Computed values

Compound; Space group; Method; Remark; Result; expt.
Mg3CoCr8F48; P-1, triclinic; r2SCAN+U+rVV10; the magnetic order is undecided; "largest atomic magnetic moment 3.11 Bohr magnetons; magnetization 0.08 T; modulus of the electron spin polarization P(EF) 100 %; E(lowest non-FM order) − E(FM) -5 meV per magnetic atom"; -
Gd2Al3; Fdd2, orthorhombic; r²SCAN; -; "largest atomic magnetic moment 7.33 Bohr magnetons; magnetization 1.60 T; modulus of the electron spin polarization P(EF) 8 %; E(lowest non-FM order) − E(FM) 33 meV per magnetic atom"; -
TiNb7Si8O32; I-42m, tetragonal; HSE; -; "largest atomic magnetic moment 0.79 Bohr magnetons; magnetization 0.07 T; E(lowest non-FM order) − E(FM) -8 meV per magnetic atom"; -
Ag16Hg7MnSn8Se8S24; Cm, monoclinic; r2SCAN+rVV10; the magnetic order is undecided; "largest atomic magnetic moment 4.19 Bohr magnetons; magnetization 0.04 T; E(lowest non-FM order) − E(FM) -1 meV per magnetic atom"; -
V3Ru4Si; R-3m; r²SCAN; -; "largest atomic magnetic moment 0.91 Bohr magnetons; magnetization 0.19 T; modulus of the electron spin polarization P(EF) 56 %; E(lowest non-FM order) − E(FM) 13 meV per magnetic atom"; -
ZrMnPd6; Fm-3m, cubic; r²SCAN; -; "largest atomic magnetic moment 4.26 Bohr magnetons; magnetization 0.00 T; modulus of the electron spin polarization P(EF) 0.00 %; E(lowest non-FM order) − E(FM) -12 meV per magnetic atom"; -
Co19Si8B4; C2; r²SCAN; -; "largest atomic magnetic moment 1.11 Bohr magnetons; magnetization 0.61 T; modulus of the electron spin polarization P(EF) 5 %; E(lowest non-FM order) − E(FM) 23 meV per magnetic atom"; -
6H-perovskite Ba3MgIr2O9; -; r²SCAN; -; "largest atomic magnetic moment 0.73 Bohr magnetons; magnetization 0.00 T; modulus of the electron spin polarization P(EF) 0.00 %; E(lowest non-FM order) − E(FM) -6.7 meV per magnetic atom"; -
MnCoP; Pnma; r²SCAN; -; "largest atomic magnetic moment 3.14 Bohr magnetons; modulus of the electron spin polarization P(EF) 48 %; E(lowest non-FM order) − E(FM) 50 meV per magnetic atom"; -
MgV2O4; I41/a, tetragonal; r2SCAN+U; -; "largest atomic magnetic moment 1.51 Bohr magnetons; magnetization 0.00 T; E(lowest non-FM order) − E(FM) -24 meV per magnetic atom"; MgV2O4 (tetragonally distorted spinel, I-4m2): ordered moment 0.47 μB (for V, neutron diffraction)
La7Mo7O30; R-3, rhombohedral; r2SCAN+rVV10; the magnetic order is undecided; "largest atomic magnetic moment 1.10 Bohr magnetons; magnetization 0.06 T; E(lowest non-FM order) − E(FM) 2 meV per magnetic atom"; -
Cu2MoO5; C2/m, monoclinic; r2SCAN+U; the magnetic order is undecided; "largest atomic magnetic moment 0.70 Bohr magnetons; magnetization 0.11 T; E(lowest non-FM order) − E(FM) -6 meV per magnetic atom"; -